1. Sc7AlN8 (I4/mmm): SevenNet-l3i5+D3(BJ) (machine-learned potential) (remark: without LO-TO splitting) highest phonon wavenumber at q = 0 (without LO–TO splitting) 684 cm-1
2. SnNi3Ca2 (R-3m): PBEsol density of states within about 0.2 eV of the Fermi energy 0.598 states/eV per atom, VRH shear modulus G 38.24 GPa, isotropic Young's modulus in the Voigt–Reuss–Hill (VRH) scheme 100.6 GPa, C11 148.0 GPa, C12 46.89 GPa, C13 66.23 GPa
3. AgCuAl2 (R3m): r2SCAN phonon resistivity ρph perpendicular to c at T = 300 K 9.711 μΩ cm, phonon-induced electrical resistivity in the c direction at 300 K 9.300 μΩ cm, electron-phonon coupling strength λ 0.427, electronic mean free path at T = 300 K 11.71 nm
4. Pd2ZrO6 (P-31m): PBEsol (remark: doubtful) static relative permittivity 23.1
5. Hg3MgS2Te2 (Amm2): r2SCAN lowest zone-center optical phonon frequency (negative if imaginary) 11.99 cm-1
6. Zn2CdMgS4 (P-42m): LDA ΔEf -0.98 eV per atom
7. AgOsY2C (P4/mmm): HISS C33 495.9 GPa, C44 43.16 GPa, isotropic Poisson ratio (VRH) 0.274, polycrystalline P-wave velocity 5.112 km/s, S-wave velocity of the polycrystalline material 2.854 km/s, ΘD (elastic) 353.5 K
8. In2WAsO8 (Cmmm): PBEsol lowest zone-center optical phonon frequency (negative if imaginary) -28.97 cm-1
9. Hf3VCN2 (I4mm): MACE-MPA-0 (machine-learned potential) (remark: without LO-TO splitting) highest phonon wavenumber at q = 0 (without LO–TO splitting) 570 cm-1
10. MoW4Nb (Amm2): PBEsol (remark: doubtful: it relaxed to a cell whose proportions differ from the given one's by over 8%) density of states within about 0.4 eV of the Fermi energy 0.454 states/eV per atom
11. stannite Cu2MnSnS4 (I-42m): PBEsol+DMFT largest persistent d-electron local moment in the paramagnet 4.461 μB, maximum instantaneous local moment of a d shell 4.508 μB
12. Ba2AgP (R-3m): PBEsol C13 17.86 GPa, C33 31.05 GPa, C44 16.19 GPa, isotropic Poisson ratio (VRH) 0.281, polycrystalline P-wave velocity 2.945 km/s, S-wave velocity of the polycrystalline material 1.625 km/s
13. InS (Fm-3m): optB88-vdW volume 23.0 Å³/atom [expt.: InS (Pnnm): volume 23.29 Å³/atom (diffraction)]
14. CoIrYSi2 (I-4m2): optPBE-vdW density of states within about 0.2 eV of the Fermi energy 0.451 states/eV per atom
15. CoRhSi4 (P4/mmm): HSEsol (remark: doubtful: it includes the strain energy of another functional's geometry) mixing energy relative to CoSi2 and RhSi2 in the Fm-3m structure -15.47 meV/atom
16. Zn3MoO6 (R-3): PBEsol (remark: without LO-TO splitting) highest phonon wavenumber at q = 0 (without LO–TO splitting) 794 cm-1
17. alpha-Sn, +1.5% biaxial strain in the (001) plane: PBEsol+D3(BJ) volume 34.1 Å³/atom [expt.: unstrained Sn (Fd-3m): volume 34.19 Å³/atom (diffraction)]
18. PdCuP (P4/nmm): PBEsol volume 13.3 Å³/atom
19. Cd4BeSe2Te3 (Imm2): r2SCAN electron effective mass 0.12 m0
20. hexagonal MoP, +3% shear strain between [0001] and [11-20]: r2SCAN (remark: without LO-TO splitting) highest phonon wavenumber at q = 0 (without LO–TO splitting) 431 cm-1 [expt.: unstrained MoP (P-6m2): highest zone-centre phonon 409 cm⁻¹ (single crystal, Raman at room temperature)]
21. ZrHfCGe (P-6m2): optB88-vdW theoretical energy band gap 0.00 eV
22. Mg2CrSO8 (Amm2): G0W0+BSE binding energy of the lowest zero-momentum exciton 2.413 eV, first bright exciton energy EX 3.619 eV, n at 589 nm including e–h interaction 1.721
23. Na2In2OSe3 (C2): HLE16 (remark: doubtful) harmonic mean of the directional hole effective masses 2.585 m0
24. Sc6Ni2PdZn3 (Cmmm): PBEsol volume 17.0 Å³/atom
25. rock-salt ZnO (Fm-3m), +1.5% uniaxial strain along [001], other dimensions held: SCAN+rVV10 elastic strain energy 1.746 meV/atom, uniaxial stress (tension positive) 3.648 GPa
26. ScGe2SbSeS4 (Cm): r2SCAN volume 24.0 Å³/atom
27. SnSiC (P-3m1), +1.5% uniaxial strain along [1-100]: HSE06 elastic strain energy 2.523 meV/atom, uniaxial stress (tension positive) 3.022 GPa
28. Sb4Se4I3Cl (Cm): r2SCAN+D3(BJ) volume 32.1 Å³/atom
29. Au3PdTa2 (P4mm): MACE-MPA-0 (machine-learned potential) ΔEf -0.15 eV per atom
30. MoNbTa (Imma): r2SCAN calculated density 11.53 g/cm^3, average nearest-neighbor distance 2.792 angstrom, unit-cell edge length a 5.256 angstrom, b lattice parameter 5.411 angstrom, cell parameter along the c axis 7.490 angstrom, Ta-site bond length averaged over the 16 nearest neighbours 3.155 angstrom
31. AlZn3Pd3Ba3Si2 (Cm): MACE-MPA-0 (machine-learned potential) volume 24.4 Å³/atom
32. CdMgSSe (P3m1): HSE06 theoretical min. direct gap 2.226 eV